DFT results

## Cu3Au-type TiZn<sub>3</sub>(100) surface
r2SCAN results
surface energy γ: 1.60 J m-2

## TlAs (P4/nmm, #129)
r2SCAN+rVV10 results
formation enthalpy: 0.26 eV/atom

## Mn2FeSbO6 (P21/c)
r2SCAN+U results
atomic volume: 10.8 A^3/atom

## Nd<sub>3</sub>TaO<sub>7</sub>(011) surface (C222<sub>1</sub>, #20)
r2SCAN results
surface energy γ: 0.94 J m-2

## VFe<sub>4</sub>Co(116) surface (P4/mmm, #123)
r2SCAN results
E<sub>vac</sub> − E<sub>F</sub>: 4.08 eV

## Lu<sub>3</sub>Pt<sub>4</sub>(14-50) surface (R-3, #148)
r2SCAN results
E<sub>vac</sub> − E<sub>F</sub>: 3.91 eV

## Ag2HgGeTe4 (I-4), (101) surface
the study of adsorption in HSE06 (starting from r2SCAN's structures) results
remark: at this coverage
H adsorption energy (HSE06): 0.78 eV

## YPd<sub>2</sub>Ge(201) surface (Pnma, #62)
r2SCAN results
E<sub>vac</sub> − E<sub>F</sub>: 3.92 eV

## Sr4Ti5Si4O22 (C2/m)
r2SCAN+U results
atomic volume: 12.2 A^3/atom
expt.: volume = 12.09 Å³/atom (diffraction)

## Na<sub>2</sub>LiNi<sub>3</sub>O<sub>6</sub> (P-1, #2), neutral Ni-site vacancy, Ni-rich limit
r2SCAN+U results
formation energy: 4.55 eV

## Hf<sub>8</sub>Sn<sub>7</sub>GeO<sub>32</sub> (Fmmm, #69)
r2SCANh results
computed bandgap: 3.89 eV

## KNa<sub>3</sub>Al<sub>4</sub>Te<sub>6</sub>(021) surface (C2/m, #12)
r2SCAN+rVV10 results
surface energy γ: 0.44 J m-2

## Ta4Ni3 (P6/mmm), (10-12) surface, no spin
PBEsol results
E<sub>vac</sub> − E<sub>F</sub>: 4.30 eV

## Ba<sub>4</sub>Hf<sub>3</sub>TiO<sub>12</sub> (Im-3m, #229)
r2SCAN+rVV10 results
bulk modulus B<sub>0</sub>: 178 GPa

## ordered W<sub>0.5</sub>Mo<sub>0.5</sub>(221) surface (Fd-3m, #227)
r2SCAN results
E<sub>vac</sub> − E<sub>F</sub>: 4.19 eV

## Zr<sub>3</sub>N (R-3c, #167), compare: mixture
RPBE results
GGA-RPBE atomic volume: 18.59 A^3/atom
formation energy computed using the RPBE functional: -0.833 eV/atom